Computed values

- ordered Sn0.5Si3.5Ge3C (Cm), substitutional P impurity at the C site (4-fold site), 1 in 6: r2SCAN theoretical E_LUMO − E_HOMO 0.000 eV
- (101) La2Ta2O5Se2 surface (I4/mmm), 4.0 Å film: HSE06 E_vac − E_F 2.79 eV
- 3R-ScCuO2, substitutional Ta impurity at the Sc site, 1 in 7: DD-PBE0 (remark: doubtful: the moment doesn't fit the electron count, so bands are partly filled on this k-mesh) theoretical largest energy gap near the Fermi level 2.186 eV, theoretical E_LUMO − E_HOMO 0.000 eV, total magnetization of the cell 1.249 μB, max. atomic spin moment m_s 0.793 μB; vs measured: undoped ScCuO2 (3-layer polytype, R-3m): optical gap = 3.88 eV (powder, UV-vis absorption spectra)
- (11-20) ordered Cd0.2Zn0.8S0.4Te0.6 surface (R3m), 6.2 Å film: PBEsol EA 3.70 eV
- MoNi3 (P6_3/mmc), substitutional Re impurity at the Mo site, 1 in 6: PBEsol near-Fermi-level density of states (DOS, window half-width ≈ 0.4 eV) 1.111 states/eV per atom
- (010) Sr2ScZrO6 surface (P2_1/c), 11.6 Å film: MACE-MPA-0 (machine-learned potential) surface formation energy 0.73 J/m^2
- SrNiCuSi (R3m): SevenNet-0 (machine-learned potential) arithmetic mean of the Voigt and Reuss shear moduli 25.07 GPa, Hill-averaged Young's modulus 67.00 GPa, elastic stiffness constant C11 151.9 GPa, elastic stiffness constant C12 78.37 GPa, elastic stiffness constant C13 31.64 GPa, elastic stiffness constant C33 80.56 GPa
- Sn2Ge3Te5 (Cm), (010) surface, 6.4 Å film: HSE06 ionization potential 4.72 eV
- RuOsSe4 (P2/m), neutral Os vacancy, 24-atom cell: HSE06 theoretical largest energy gap near the Fermi level 0.474 eV, theoretical E_LUMO − E_HOMO 0.000 eV
- ordered In0.75Ga0.125Al0.125N (Cm), neutral In vacancy (site 4 of 6), 32-atom cell: r2SCAN theoretical largest energy gap near the Fermi level 0.439 eV, theoretical E_LUMO − E_HOMO 0.439 eV
- (101) Mg4GaSn surface (P4/mmm), 7.6 Å film: r2SCAN theoretical E_gap 0.00 eV
- A15 Cr3Si, substitutional Y impurity at the Cr site, 1 in 24: HISS near-Fermi-level density of states (DOS, window half-width ≈ 0.4 eV) 0.416 states/eV per atom
- (110) Hf2VZn surface (P4/mmm), 16.2 Å film: PBEsol (remark: doubtful) surface formation energy 1.98 J/m^2
- LaBiO2Te (I4mm), substitutional Pb impurity at the Bi site, 1 in 5: r²SCAN+rVV10 substitution energy 0.18 eV
- (001) Na3HoCl6 surface (P2_1/c), 5.0 Å film: PBEsol surface formation energy 0.20 J/m^2
- SrMg8Ir4 (I4/mmm), neutral Mg on the Ir site, 52-atom cell, from the pure elements: SCAN+rVV10 (remark: doubtful: it includes the strain energy of another functional's geometry) E_f 0.78 eV
- (100) Cs2NiBr5 surface (I4mm), 11.3 Å film: r2SCAN theoretical E_gap 0.51 eV
- Ca2PbI6 (P-31m): r²SCAN+D3(BJ) mean atomic volume 41.4 Å³ per atom
- Cu4MnTe3Se (Cm): PBEsol mean atomic volume 21.4 Å³ per atom
- LaAlTe2 (Pm), substitutional Bi impurity at the Te site (next to 1 Al), 1 in 12: PBEsol theoretical largest energy gap near the Fermi level 0.259 eV, theoretical E_LUMO − E_HOMO 0.000 eV
- Mg3Cd5Si4 (P-43m): PBEsol reflectance (589 nm) 59.50 %, optical constant k at λ = 589 nm 3.585, optical constant k at λ = 193 nm 1.963
- (101) ScV2Ga4 surface (I4/mmm), 8.0 Å film: WC E_vac − E_F 4.69 eV
- TlSe-type InTe, substitutional Li impurity at the In site (4-fold site), 1 in 16: r2SCAN length of lattice vector a 8.399 Å, lattice parameter c 7.227 Å, avg. dopant–NN distance (4 neighbors) 2.854 Å, relative variation of the volume per atom -4.089 %
- TaTe2, substitutional Bi impurity at the Ta site in a sheet, 1 in 12: r²SCAN+D3(BJ)-ATM substitution energy 1.50 eV